Computed values

PBE0 run on wurtzite gallium(III) phosphide in P6_3mc, +5.4% shear, axes [0001] and [11-20] finished: calculated smallest valence-to-conduction band gap at the same k-point = 2.790 eV; vs measured: GaP (P63mc): band gap = 2.19 eV (nanostructure, film, 10 K, photoluminescence excitation)
HSE06 run on anatase titania in I4_1/amd, +4.5% shear, axes [110] and [001] finished: calculated smallest valence-to-conduction band gap at the same k-point = 3.912 eV; vs measured: unstrained TiO2 (anatase, I41/amd): smallest direct gap = 3.5 eV
r²SCAN run on fergusonite yttrium tantalate in C2/c finished: calculated smallest valence-to-conduction band gap at the same k-point = 4.748 eV; vs measured: optical gap = 5.0 eV (single crystal, absorption edge from Tauc plots of polarized transmittance)
GW (G₀W₀@PBE) run on MgB2SnO6 in R-3 finished: calculated smallest valence-to-conduction band gap at the same k-point = 5.941 eV
revPBE run on TiSi3O8 in P3 finished: calculated smallest valence-to-conduction band gap at the same k-point = 4.396 eV
HSE06 run on SbB5N6 in Amm2 (remark: doubtful: the step to a band edge, which was taken from another method's bands, may not hold here) finished: calculated smallest valence-to-conduction band gap at the same k-point = 0.618 eV
HSE06@PBE run on MoSeTe in Pm finished: calculated smallest valence-to-conduction band gap at the same k-point = 1.227 eV
GLLB-SC run on Ge2TeSe in Pmc2_1, (001) in-plane biaxial strain of -1.2% finished: calculated smallest valence-to-conduction band gap at the same k-point = 0.854 eV